First-principles data

In4Al3P5As2 [R3m], +2% uniaxial strain along [11-20]; HSE06; c lattice constant: 69.83 Å; mass density: 4.128 g/cm^3; average nearest-neighbor distance: 2.455 Å; d_min(As–first shell): 2.443 Å; maximum first-shell bond length around arsenic: 2.641 Å; mean transverse strain ε_trans: -0.507 %
Na2H4InO4Cl [P4/nmm]; r2SCAN; CBM effective mass: 0.47 mₑ
AuInGeS4 [I-4]; GAM; V/N: 26 Å^3/atom
C2H6Zn [P2_1/c], at 8 GPa; r²SCAN+D3(BJ); orientationally averaged effective hole mass (harmonic average): 1.369 mₑ
Pb4Ge3Sn [Cmm2]; optB86b-vdW; density of states N(E) averaged over approximately E_F ± 0.2 eV: 0.268 states/eV per atom
Ta4Co3 [P6/mmm]; AM05; density of states N(E) averaged over approximately E_F ± 0.2 eV: 0.985 states/eV per atom
Pb2SSe [R3m]; rVV10 (remark: doubtful); CBM effective mass: 0.30 mₑ
Ni2CuAl4 [R-3m]; PBEsol; density of states N(E) averaged over approximately E_F ± 0.2 eV: 0.346 states/eV per atom
RbKNaAs [P6_3mc]; HSEsol; calculated band gap: 0.6 eV
Ge7Si4C3 [R3m]; PET-OMat-S (machine-learned potential); elastic constant C44: 52.09 GPa; Poisson's ratio ν_H in the Hill approximation: 0.238; Vickers hardness (empirical model): 8.482 GPa; longitudinal sound velocity v_l (polycrystalline): 6.061 km s⁻¹; v_t (polycrystal): 3.553 km s⁻¹; θ_D^el: 451.6 K
Hf3Co [Cmcm]; r²SCAN+rVV10; density of states N(E) averaged over approximately E_F ± 0.2 eV: 1.174 states/eV per atom
AgAl2S4 [P-42m], +0.5% biaxial strain in the (001) plane; r2SCAN; lattice constant a: 5.081 Å; c lattice constant: 6.002 Å; mass density: 3.109 g/cm^3; average nearest-neighbor distance: 2.300 Å; d_min(Ag–first shell): 2.508 Å; maximum first-shell bond length around silver: 2.508 Å
Sr3Ti2O7 [Imm2], on the lattice of Ca3Ti2O7; LDA; orientationally averaged effective hole mass (harmonic average): 1.311 mₑ
PdTi7Ge4 [P-3m1]; HISS; calculated band gap: 0.0 eV
TbOF [Cmme], on the lattice of ErOF; r2SCAN; largest on-site spin moment: 5.827 μB
CoNi2Zn [P4/mmm]; PBEsol; mass density: 9.131 g/cm^3; average nearest-neighbor distance: 2.489 Å; lattice constant a: 3.547 Å; c lattice constant: 3.494 Å; mean distance d_avg of the 12 nearest atoms from the Zn site: 2.496 Å
ZrTaGa4 [P6/mmm]; r2SCAN; density of states N(E) averaged over approximately E_F ± 0.2 eV: 0.778 states/eV per atom
K3NaAu2As2 [Pm]; HLE17; calculated band gap: 1.4 eV
Cs2RuCl5Br [I4mm], -0.75% uniaxial strain along [100]; r2SCAN; V/N: 31 Å^3/atom
Y5P4Sb [R-3m], -4.5% biaxial strain in the (10-10) plane; PBEsol; calculated band gap: 0.0 eV
Cd2Hg2STe3 [P3m1]; TPSSh; V/N: 33 Å^3/atom
MgTiO3 [P4mm]; SevenNet-0 (machine-learned potential) (remark: doubtful: the cell is unstable against strain in DFT); elastic constant C11: 157.2 GPa; elastic constant C12: 26.56 GPa; elastic constant C13: 28.28 GPa; elastic constant C33: 59.45 GPa; elastic constant C44: -546.5 GPa
SiO2 [P6_322], -1.6% uniaxial strain along [0001]; r2SCAN; V/N: 16 Å^3/atom [experimental value: unstrained SiO2 (P3121): volume = 12.62 Å³/atom (diffraction)]
Pt6In8Si [R-3]; SCAN+rVV10; density of states N(E) averaged over approximately E_F ± 0.4 eV: 0.227 states/eV per atom
CaMnTeSO8 [P3m1]; PET-OMat-S (machine-learned potential); V/N: 15 Å^3/atom
Fr2TiH6 [P-3m1]; PBEsol (remark: doubtful); average electronic part of the relative permittivity: 5.078; n_avg (long-wavelength limit, mean over directions): 2.253
Nb2Cr3Mo [R-3m]; HISS; V/N: 14 Å^3/atom
RhPt5Ru4 [P4/mmm]; HISS; calculated band gap: 0.0 eV
MgIrNiGa [F-43m]; PET-OMat-S (machine-learned potential); bulk elastic modulus: 151 GPa
Hf2TiCrN4 [P2/m]; MACE-MPA-0 (machine-learned potential); V/N: 10 Å^3/atom
CoAgAu5 [R3m]; PBEsol; magnetic moment: 0.3 μ_B/atom
Ba3NiO4 [R-3c]; HSE12s; magnetic moment: 0.2 μ_B/atom